Simulation summary

- Cs$_{2}$HgS$_{8}$Sn$_{3}$ in P2$_{1}$2$_{1}$2$_{1}$, #19: HSE06+D3 calculated band gap 2.62 eV; vs measured: band gap = 2.72 eV (orthorhombic)
- O$_{3}$SrZr in Pnma, #62, with r2SCAN cell and atomic positions: G0W0 from r2SCAN, plus r2SCAN's shift by spin-orbit coupling calculated band gap 5.89 eV
- omeiite (As$_{2}$Os) in Pnnm, #58, with r2SCAN cell and atomic positions: r2SCANh calculated band gap 1.28 eV; vs measured: optical gap = 0.9 eV (at 300 K, by optical reflection, on a polycrystal)
- As$_{2}$K$_{3}$S$_{8}$Sm in C2/c, #15: SCAN (remark: 4f levels left out) calculated band gap 2.04 eV; vs measured: band gap = 2.2 eV (UV/vis/NIR spectroscopy)
- ErBiW2O9 in Pnma, on the r2SCAN structure: G0W0 from PBE (remark: 4f levels left out) calculated band gap 4.53 eV
- BaAl4Se7 in Pc, on the r2SCAN+rVV10 structure: PBEsol-1/2 calculated band gap 3.66 eV
- Sr2Si5N8 in Pmn21: MS2 calculated band gap 3.43 eV; vs measured: optical gap = 4.4 eV (approximate, reflection spectrum)
- EuCd2P2 in P-3m1: r2SCANh calculated band gap 0.79 eV; vs measured: band gap = 1.23 eV (4 K, infrared transmission edge)